Task: estimate the HSE06 result for a (011)-oriented surface of wilhelmkleinite (ZnFe₂(AsO₄)₂(OH)₂) (outermost layer O, subsurface half a layer of Zn and OH, from the bulk band edges).
Answer: ionization potential 8.85 eV

Q: What does r2SCAN give for the (100) surface of Sr3CaIr2O9 in P21/c (ending in half a plane of Ca over O and Sr)?
A: The moment within spheres of topmost atoms (Ir) is 0.76 μB.

Q: What does r2SCAN with HSE06 band edges give for an O self-interstitial in Ba₂Nb₂O₇ in Cmc2₁ (remark: further charges may be stable)?
A: The unpaired electrons (charge +3) is 1, the unpaired electrons (charge +1) is 1, the unpaired electrons (charge 0) is 0.00 and the unpaired electrons (charge -2) is 0.00.

Q: What does HSE06 give for Nb on the Ta site in ordered LiTa₀.₁₂₅Nb₀.₈₇₅O₃ in R3 (remark: further charges may be stable)?
A: The transition level above valence band (+4/0) is 1.04 eV and the transition level below conduction band (+4/0) is 4.09 eV.

Q: What does r2SCAN+rVV10 with HSE06 band edges give for a Nd atom occupying a Hg lattice site in Rb₂Hg₂SnTe₄ in C2/m (at the chemical potential limit most favorable to the defect)?
A: The formation energy with Fermi level in mid gap is 0.74 eV.

Q: What does r2SCAN give for a neutral O vacancy in Bi2Al4O9 in Pbam (site 4g at 0.14 0.07 0, O-rich)?
A: The unrelaxed formation energy is 5.74 eV and the change of net moment is 0.0 μB.

Task: estimate the r2SCAN result for a (100)-oriented surface of tau-Ni₂₀AlB₁₄ (outermost layer B, subsurface 4 B).
Answer: work function 5.42 eV

Task: estimate the r2SCAN result for chalcopyrite TlCuS₂ in I4̄2d.
Answer: volume 22.3 Å³ per atom
In the lab, TlCuS2 (I-42d) shows a volume of 21.87 Å³/atom (diffraction).

Q: What does HSE06 give for Ti diffusing interstitially in hexagonal La₂O₃ (charge state +4) (remark: The lowest form's or the saddle's largest moves, in the smaller cell and then in HSE06, add up to over 0.8 Å, so HSE06's value is less sure)?
A: The migration barrier (within the (0 0 1) plane) is 0.96 eV.

Q: What does r2SCAN give for Ca₁₉Ag₈N₇ in Fm3̄m?
A: The formation energy is -0.61 eV per atom.

Task: estimate the r2SCAN result for the (11-20) surface of Ni2Si in P-62m (ending in Ni over 3 Si).
Answer: work function 4.91 eV
When Ni2Si (Pnma) is measured, the work function is 4.9 eV.

Q: What does r2SCAN+rVV10 with HSE06 band edges give for Cl vacancy in alpha-BeCl2 in Ibam (in the growth that favours it most)?
A: The formation energy with Fermi level in mid gap is 1.96 eV.

Task: estimate the r2SCAN with HSE06 band edges result for a C atom occupying an O lattice site in beta-HfMo₂O₈ (at (0.15, 0.16, 0.94), Wyckoff 8f) (remark: further charges may be stable).
Answer: transition level above valence band (+1/0) 3.42 eV and transition level below conduction band (+1/0) 0.95 eV

Task: estimate the r2SCAN result for a (112̄0)-oriented surface of ordered Mg₀.₅Zn₀.₅Se₀.₅S₀.₅ in R3m (outermost layer MgZnSeS, subsurface MgZnSeS).
Answer: surface energy 0.55 J/m²

Q: What does r2SCAN give for a (011)-oriented surface of NaAg₃O₂ in Ibam (outermost layer half a layer of Na, subsurface O, from the bulk band edges)?
A: The electron affinity is 3.01 eV.

Q: What does r2SCAN give for the (10-1) surface of AgSCN in C2/c (ending in half a plane of Ag2N2 over C, from the bulk band edges)?
A: The electron affinity is 3.00 eV.